Calculated properties

Formula & Space group & System & measured & Functional & Remark & Highest optical phonon frequency at Γ [cm^-1] \\
\hline
4H-SiC & - & at 2.5 GPa & SiC (3C (zinc blende), F-43m) at ambient pressure: highest zone-centre phonon 797.5 cm⁻¹ (292 K, FTIR reflectance) & PET-MAD-S 1.6 (machine-learned potential) & without LO-TO splitting & 917 \\
Zn3SeTe2 & I-4m2 & - & - & r²SCAN+rVV10+SOC & without LO-TO splitting & 209 \\
Cd5Mg3Te8 & Cm & - & - & PET-OMAD-S (machine-learned potential) & without LO-TO splitting & 258 \\
Na4H3F & P4/mmm & +0.75% shear strain between [110] and [001] & - & BLYP+D3(BJ) & without LO-TO splitting & 1009 \\
YCuTe2 & P3m1 & - & - & PET-MAD-S 1.6+D3(BJ) (machine-learned potential) & without LO-TO splitting & 192 \\
SnO & - & nanosheet, -1.6% biaxial strain in its plane & - & PBE+D3 & without LO-TO splitting & 545 \\
SiGe7 & Amm2 & - & - & GFN1-xTB (tight binding) & without LO-TO splitting & 310 \\
ZrSiO4 & F-43m & - & ZrSiO4 (zircon, tetragonal, I41/amd): highest zone-centre phonon 1008 cm⁻¹ (Raman spectroscopy) & rigid-ion Morse (force field) & without LO-TO splitting & 1073 \\
NaLaZr2O6 & I-42m & - & - & SevenNet-l3i5 (machine-learned potential) & without LO-TO splitting & 786 \\
Al4PAs3 & Amm2 & - & - & DFT-r2SCAN & without LO-TO splitting & 405 \\
LuInGa2O6 & P-3m1 & - & - & MACE-MPA-0 (machine-learned potential) & without LO-TO splitting & 663 \\
Y2ZnSe4 & Fd-3m & - & - & MACE-MPA-0 (machine-learned potential) & without LO-TO splitting & 215 \\
Ba2PbHfO6 & P4/mmm & - & - & SevenNet-0 (machine-learned potential) & without LO-TO splitting & 684 \\
Te-I & - & - & highest zone-centre phonon 142 cm⁻¹ (Raman) & MACE-MPA-0+D3(BJ) (machine-learned potential) & doubtful: it relaxed to a cell whose proportions differ from the given one's by over 8%; without LO-TO splitting & 97 \\
dhcp Pd & - & - & - & DFT-PBE & without LO-TO splitting & 211 \\
ScIn3O6 & Cm & - & - & MACE-MPA-0 (machine-learned potential) & without LO-TO splitting & 613 \\
Sn5Si7 & P3m1 & - & - & SevenNet-l3i5 (machine-learned potential) & without LO-TO splitting & 411 \\
Ta2RuN3 & P3 & - & - & MACE-MPA-0 (machine-learned potential) & without LO-TO splitting & 495 \\
LiF & I4/mmm & - & LiF (Fm-3m): highest zone-centre phonon 305.2 cm⁻¹ & rev-vdW-DF2 & without LO-TO splitting & 457 \\
CsPbBr2I & P4/mmm & - & - & PET-OMat-S (machine-learned potential) & without LO-TO splitting & 69 \\
In2AlP3 & P-3m1 & - & - & DFT-PBEsol & without LO-TO splitting & 274 \\
SiGe & R3m & +1.6% biaxial strain in the (0001) plane & Si0.5Ge0.5 (diamond-type random alloy, Fd-3m): highest zone-centre phonon 490 cm⁻¹ (film, 300 K, Raman scattering) & GFN1-xTB (tight binding) & without LO-TO splitting & 385 \\
ZnHgSeTe & Pmm2 & -1% biaxial strain in the (100) plane & - & SevenNet-0 (machine-learned potential) & without LO-TO splitting & 161 \\
Ga2AlN3 & P3m1 & -1.5% uniaxial strain along [11-20] & - & DFT (LDA) & without LO-TO splitting & 768 \\
CdZnS2 & P-4m2 & -4.5% uniaxial strain along [100], other dimensions held & - & Stillinger-Weber (force field) & without LO-TO splitting & 474 \\
GaS & - & nanosheet, +3.6% biaxial strain in its plane & - & r²SCAN+SOC & without LO-TO splitting & 340 \\
LuScAl2O6 & Fm-3m & - & - & MACE-MPA-0 (machine-learned potential) & without LO-TO splitting & 913 \\
CdZnTe2 & R3m & -2.25% biaxial strain in the (0001) plane & - & DFT-PBEsol & without LO-TO splitting & 187 \\
SnGeSi2O8 & P2/m & - & - & rigid-ion Morse (force field) & without LO-TO splitting & 970 \\
AuBi4 & Ccce & - & - & PET-MAD-S 1.6 (machine-learned potential) & without LO-TO splitting & 100 \\
In3Ga & Cmmm & - & - & PET-OMAD-S (machine-learned potential) & doubtful: it relaxed to a cell whose proportions differ from the given one's by over 8%; without LO-TO splitting & 124 \\
Ge3Si & P3m1 & +5.4% shear strain between [1-100] and [0001] & - & GFN1-xTB (tight binding) & without LO-TO splitting & 329 \\